Formula; Space group; measured; Method; Result
NiWO4; P21/c, monoclinic; NiWO4 (P2/c): optical gap 3.0 eV (from a Tauc plot that assumes an indirect gap, at room temperature, by optical absorption, on a platelet of compacted powder); DFT (r2SCAN); computed energy band gap 0.61 eV
Sm3Ge2Si2; Immm, orthorhombic; -; DFT (r2SCAN); "lowest plasma frequency ω_p along any direction 2.20 eV; ω_p (maximum over directions) 4.05 eV; plasma frequency along the a axis 4.05 eV; plasma frequency ω_p along b 2.20 eV; ω_p (E ∥ c) 2.78 eV; v_F (rms) 5.43 10⁵ m/s"
CaC2-type BaO2; -; -; full matrix elements in PBEsol, on HSE06's bands; electron mobility calculated with full electron–phonon matrix elements 27 cm² V⁻¹ s⁻¹
joséite-B (Bi4Te2S); -; -; DFT (LDA); "modulus of rigidity 25 GPa; E-modulus 63 GPa"